crystal	space group	system	functional	remark	highest zone-center phonon [cm⁻¹]	experimental value
thallium (Tl)	P63/mmc, #194	-	DFT-LDA	without LO-TO splitting	94	-
hcp iron	-	-	GGA-PBEsol	without LO-TO splitting	341	-
Hf2Si4CGe5	P3m1	-	PET-OMat-S (machine-learned potential)	without LO-TO splitting	570	-
D022 titanium trialuminide	I4/mmm, #139	-	EAM (force field)	doubtful: it relaxed to a cell whose proportions differ from the given one's by over 8%; without LO-TO splitting	286	-
hcp zinc	-	-	GGA-PBEsol	without LO-TO splitting	159	highest zone-centre phonon 4.57 THz (hcp, 80 K, Γ3+ mode)
rock-salt NaCl	Fm-3m	-	PET-MAD-S 1.6 (machine-learned potential)	without LO-TO splitting	173	NaCl (Fm-3m): highest zone-centre phonon 164 cm⁻¹ (film, far-infrared transmission)
ZrPtSi	F-43m	-1.5% biaxial strain in the (001) plane, other dimensions held	PET-MAD-S 1.6+D3(BJ) (machine-learned potential)	without LO-TO splitting	299	-
zinc germanium nitride (ZnGeN2)	P-6m2, #187	-	DFT-LDA	doubtful: it relaxed to a cell whose proportions differ from the given one's by over 8%; without LO-TO splitting	635	ZnGeN2 (Pna21): highest zone-centre phonon 785.9 cm⁻¹ (single crystal, polarized micro-Raman)